Within PBE, rhombohedral As2Ga5PSb2 (R3m) is found to have a frequency of the lowest Γ-point optical mode (negative values denote imaginary frequencies) of 17.33 cm^-1.
Measurements on Cu2S (chalcocite, P21/c) find a density of 5.6 g/cm³ (293 K). Within PBEsol, tetragonal Cu2S (I41/amd) is found to have an a-axis length of 6.855 Å, a lattice parameter c of 3.788 Å, a theoretical density of 5.939 g/cm3, an average nearest-neighbour interatomic distance of 2.226 Å, a shortest S–neighbor distance in the first coordination shell of 2.226 Å and a longest S–neighbour distance in the first coordination sphere of 2.226 Å.
Within r²SCAN, triclinic CrMgO6Ti2 (P1) is found to have a magnetic moment of 0.0 μ_B/atom.
Experimentally, unstrained NaS2Yb (R-3m) has a volume of 22.07 Å³/atom (diffraction). Within SevenNet-0+D3(BJ) (machine-learned potential), rhombohedral NaS2Yb (R-3m) (under uniaxial strain of -2% in the [0001] direction) (remark: doubtful: it relaxed to a cell whose proportions differ from the given one's by over 8%) is found to have a volume per atom of 22 Å³/atom.
rhombohedral As4Ga2In3P (R3m) was studied in PBEsol, where its a-axis length equals 4.155 Å, its lattice parameter c equals 51.05 Å, its theoretical density equals 5.316 g/cm3 and its average nearest-neighbour interatomic distance equals 2.513 Å.
monoclinic B4CoFe3 (Pm) (under uniaxial strain of -3.6% in the [010] direction) was studied in PW91, where its magnetic moment equals 0.4 μ_B/atom.
Within SevenNet-l3i5 (machine-learned potential), cubic CuLiS8Zr4 (F-43m) is found to have a formation energy per atom of -1.4 eV per atom.
rhombohedral ordered Ge0.2Si0.8 (R-3m) (-0.5% (0001) biaxial strain) was studied in PBE, where its volume per atom equals 21 Å³/atom.
Within PBE, trigonal AlCu2GaO4 (P-3m1) (-1.6% (10-10) biaxial strain) is found to have a lattice parameter c of 11.32 Å, a theoretical density of 5.628 g/cm3, an average nearest-neighbour interatomic distance of 1.875 Å, a shortest Ga–neighbor distance in the first coordination shell of 1.977 Å, a longest Ga–neighbour distance in the first coordination sphere of 2.001 Å and a relative change in the (10-10) interplanar spacing of 1.114 %.
Within PBE, monoclinic ordered Hf0.5Zr0.5N (C2/m) is found to have an a-axis length of 10.70 Å, a lattice parameter b of 3.236 Å, a lattice parameter c of 5.607 Å, a theoretical density of 10.35 g/cm3, an average nearest-neighbour interatomic distance of 2.270 Å and a lattice parameter β (conventional cell) of 100.1 degrees.
orthorhombic LaNaO6Zr2 (Pmma) (+2.4% (010) biaxial strain) was studied in PBE, where its conduction-band effective mass equals 0.79 m0.
orthorhombic Al6Cu2Ru (Cmcm) was studied in PET-MAD-S 1.6 (machine-learned potential), where its volume per atom equals 16 Å³/atom.